Be4Te3O [P-43m] was studied in DFT-PBEsol, where its incompressibility equals 78 GPa.
In experiments on SrAgBi (P63/mmc), the volume is 29.10 Å³/atom (diffraction). SrAgBi [I41md] was studied in SCAN+rVV10, where its mean atomic volume equals 30.4 Å3/atom.
K2SiGeH6 [Pm] was studied in MACE-MPA-0+D3(BJ) (machine-learned potential), where its lowest optical-branch frequency at the BZ center (negative for an imaginary mode) equals 71.53 1/cm.
Within DFT-r2SCAN, RbTlIn2Cl4 [P2/m] (+3.6% biaxial strain in the (010) plane, other dimensions held) is found to have a lowest optical-branch frequency at the BZ center (negative for an imaginary mode) of -63.44 1/cm, an ε∞ (isotropic average) of 3.579 and a mean long-wavelength refractive index of 1.892.
Within DFT-r2SCAN, BaSr3Cd4In4 [Pm] (remark: without LO-TO splitting) is found to have a top zone-centre optical mode of 141 1/cm.
Within PET-OMAD-S (machine-learned potential), Mo6PtIr [Pm-3] is found to have an incompressibility of 274 GPa.
Within vdW-DF3-opt2, La2Si2O7 [C2/m] is found to have an electron band mass of 0.66 mₑ.
ZnAsSe [P-3m1] was studied in PET-MAD-S 1.6 (machine-learned potential), where its C11 equals 92.79 GPa, its C12 equals 38.31 GPa, its C13 equals 12.37 GPa, its C33 equals 42.51 GPa and its C44 equals -1.75 GPa.